Calculated properties

With rSCAN, we obtain for Ga₅AlP₄Sb₂ (space group No. 156) (remark: doubtful: it includes the strain energy of another functional's geometry) a formation energy of -0.38 eV atom⁻¹.

With WC, we obtain for tungsten (-0.75% [111] uniaxial strain) a V/N of 15.7 Å³/atom. As measured, unstrained W (Im-3m) has a volume of 15.85 Å³/atom (diffraction).

Calculations on nickel thallium telluride (NiTlTe) (space group No. 12) with GGA-PBEsol yield a density of states N(E) averaged over approximately EF ± 0.2 eV of 0.335 states/eV per atom.

Calculations on rhombohedral BaBiO3 (space group R-3) with MACE-MPA-0 (machine-learned potential) yield a V/N of 17.2 Å³/atom. When BaBiO3 (R-3) is measured, the volume is 16.52 Å³/atom (diffraction).

Calculations on La₅SbBi₄ (space group No. 87) (+1% [001] uniaxial strain) with r²SCAN yield a V/N of 36.8 Å³/atom.

With PET-OMAD-S (machine-learned potential), we obtain for Pb₄MgSe₄Te (space group No. 160) a G_VRH of 22.56 GPa, a Young's modulus (Voigt–Reuss–Hill average) of 58.37 GPa, a Poisson's ratio (Voigt–Reuss–Hill average) of 0.293, an isotropic aggregate VP of 3.157 km/s, a polycrystalline transverse sound velocity of 1.707 km/s and a θD from elastic constants of 187.2 K.

With LDA, we obtain for intermetallic FeCu₂Ga (space group No. 123) (remark: doubtful) a magneto-crystalline anisotropy energy per atom (positive values indicate an easy axis) of -0.038 meV/atom and a magnetocrystalline anisotropy energy per unit volume (positive values favor an easy axis) of -0.540 MJ/m³.

With MACE-MPA-0 (machine-learned potential), we obtain for Nb2V2B3 (space group C2/m) a V/N of 12.2 Å³/atom.

Calculations on stannite Cu₂ZnSiTe₄ ((001) plane strained biaxially by +2.4%, remaining dimensions unchanged) with GGA-PBEsol (remark: doubtful: the gap is so narrow that the bands may be crossed or inverted) yield a calculated band gap of 0.11 eV. Experiment gives unstrained Cu2ZnSiTe4 (tetragonal, I-42m) a band gap of 1.47 eV.

With rVV10, we obtain for PaRu2In (space group Fm-3m) (+1.6% biaxial strain in the (001) plane) (remark: doubtful: the average over energy may be far from the value at the Fermi level itself, and can even change the other way) a density of states N(E) averaged over approximately EF ± 0.2 eV of 0.871 states/eV per atom and a Fermi-surface average of vF of 1.645 10⁵ m/s.

Calculations on C₁₂H₄N₂Se₂ (space group No. 2) with LDA yield a CBM effective mass of 1.86 m0.

Calculations on tungsten titanium molybdenum telluride (W₂TiMoTe₈) (space group No. 25) with HSE yield a calculated band gap of 0.00 eV.

Calculations on molybdenum mononitride (space group No. 194) (strained +4.5% in shear between [0001] and [112̄0]) with HSE12 yield a density of states N(E) averaged over approximately EF ± 0.2 eV of 0.252 states/eV per atom, a ΔE vs. the undeformed cell of 17.41 meV/atom and a τ_shear of 12.51 GPa.

Calculations on 2H-tungsten telluride (space group No. 194) (+1.5% [112̄0] uniaxial strain) with LDA (remark: doubtful) yield a strong optical absorption onset E_onset at 10 μm⁻¹ of 1.338 eV.

Calculations on K₅HF₄ (space group No. 166) with HSE yield a calculated band gap of 4.59 eV.

Calculations on strontium calcium hafnium oxide (Sr₃Ca₃HfO₈) (space group No. 12) (-2% [001] uniaxial strain) with CHGNet 0.3.0 (machine-learned potential) yield a V/N of 16.2 Å³/atom.